formula & space group & case & lab value & functional & remark & result \\
\hline
InGaZnO$_4$ in the amorphous state & - & In atom (neighbours O at 2.03, 2.13, 2.18 and 2.20 Å; nearest metal Zn at 3.03 Å; 1.82 Å from the defect) with the most spin in its sphere at an O vacancy (charge +1; the missing O was bonded to 2 In, 1 Ga and 1 Zn; nearest metals In at 1.8 Å, In at 2.1 Å, Ga at 2.1 Å, Zn at 2.7 Å and In at 3.1 Å) & - & HSE06 on r2SCAN geometries & a learned potential made the glass & s-like net spin within the atom's PAW radius 0.093 electrons; p-orbital spin population in the atom's PAW sphere 0.065 electrons; net spin of d character in the atom's projector augmented-wave sphere 0.009 electrons \\
calcium beryllium germanide (CaBe$_2$Ge$_2$) & No. 129 & - & a = 4.02, c = 9.92 Å (diffraction) & DFT (r2SCAN) & - & unit-cell edge length a 4.013 Å; lattice constant c 9.839 Å \\
free-standing Hf$_{0.5}$Zr$_{0.5}$O$_2$ slab (parent phase: monoclinic P21/c, orientation: (011), cation layers: 8) & - & alternating Hf and Zr planes, bare surfaces & - & HSE06 on r2SCAN+rVV10 geometries & not checked against measurements & E$_{surf}$ (mean of both faces) 1.54 J m-2; total energy relative to the bulk m-phase (P21/c) 453.0 meV per cation; vacuum-level difference ΔE$_{vac}$ between the two sides (absolute value) 0.02 eV \\
amorphous mixed oxide of indium, gallium and zinc in the atomic proportions 5:1:6 & - & In atom (bonded to 5 O; to 6 O without the defect; 2.27 Å from the defect) at an O vacancy holding one H (charge +1; as H on metal; the missing O was bonded to 4 In; nearest metals In at 1.9 Å, In at 2.3 Å, In at 2.3 Å, In at 2.4 Å and In at 3.8 Å) & - & DFT (r2SCAN) & such values missed their lab check, which had only other elements; a learned potential made the glass & quadrupole coupling constant C_Q of ¹¹⁵In 180 MHz; electric-field-gradient (EFG) asymmetry η 0.42 \\
Mg/Hf co-substituted wurtzite GaN with cation-site fractions of 12.5% Mg and 12.5% Hf & - & zero pressure, single Ga$_{36}$Mg$_6$Hf$_6$N$_{48}$ SQS realization, lowest switching path found with all atoms free to move independently, 48 f.u. & - & HSE06 on r2SCAN+rVV10 geometries & - & computed band gap (at the transition state) 2.71 eV \\
AlAs (aluminum arsenide) & - & chromium replacing aluminum & - & hybrid DFT (HSE06) & this method missed its lab check & upper limit of the stable charge-state range 1 e; lowest value of q among the stable charge states -1 e \\
lanthanum nickel silicide (LaNi$_2$Si) & No. 166 & DFT-r2SCAN optimised crystal structure & - & PBEsol + Boltzmann transport with a constant mean free path & not checked against measurements & transverse orbital magnetoresistance ratio averaged over three axes for field times mean free path of 100 T nm 1.3 %; transverse orbital magnetoresistance ratio averaged over three axes for field times mean free path of 1000 T nm 27 %; longitudinal orbital magnetoresistance Δρ/ρ at Bℓ = 100 T nm, averaged over three axes 0.61 %; longitudinal orbital magnetoresistance Δρ/ρ at Bℓ = 1000 T nm, averaged over three axes 13 % \\
clean Si0.75Ge0.25(001)-2×1 & - & band of the Si-H stretch of SiH2 bonded to two Si (2 modes per cell) at the reacting site after the step Si2H6(g) → Si2H5* + H* (at the two atoms of one dimer (bare Si and bare Si)), lateral cell size 2.4 nm² & - & r2SCAN+rVV10 & not checked against measurements; this method's intensities are noisy on Si and Ge, and weak ones by twofold or more; the product may have lower forms & out-of-plane IR intensity per cell 9.8 km/mol \\